PBE+D3(BJ) predicts that a freestanding sheet of WSSe [No. 156] (2 ML) has a calculated band gap of 1.08 eV. Measurements on WSSe (P3m1) find an optical gap of 1.9 eV (film, 1 layer, 0 K, photoluminescence).
PBE+D3(BJ) gives LiH4N3C3O4 [No. 2] a calculated band gap of 4.64 eV.
DFT-PBEsol predicts that the C49 titanium disilicide (100) surface (7.0 Å thick film) has a calculated band gap of 0.00 eV. In experiments on bulk TiSi2 (C49, Cmcm), the band gap is 0 eV (metallic, no gap).
DFT-PBEsol predicts that the ordered Hf0.5Ti0.5Ge (010) surface [No. 38] (3.8 Å thick film) has a calculated band gap of 0.00 eV.
DFT (r2SCAN) gives the (100) surface of RuNi2Si6 [I4/mmm] (7.8 Å film) a calculated band gap of 0.00 eV.
DFT (r2SCAN) predicts that the L11 CuNi (11-20) surface [No. 166] (7.4 Å thick film) has a calculated band gap of 0.00 eV.
DFT (LDA) gives a (0001) film of Cu (about 13 Å thick) a calculated band gap of 0.00 eV.
DFT (r2SCAN) predicts that the NiFe (10-10) surface [No. 166] (5.7 Å thick film) has a calculated band gap of 0.00 eV.
DFT-PBEsol predicts that Cd2SnS3 [No. 11] (remark: doubtful: the gap is so narrow that the bands may be crossed or inverted) has a calculated band gap of 0.09 eV.
hybrid DFT (HSE06) predicts that the ordered Ta0.5Nb0.5As (010) surface [No. 44] (5.2 Å thick film) has a calculated band gap of 0.00 eV.
DFT-PBEsol gives GePbSi2C3Sn [Cm] a calculated band gap of 0.00 eV.
HSE06@PBE predicts that the K4HgP2 (11-20) surface [No. 166] (5.6 Å thick film) has a calculated band gap of 1.11 eV.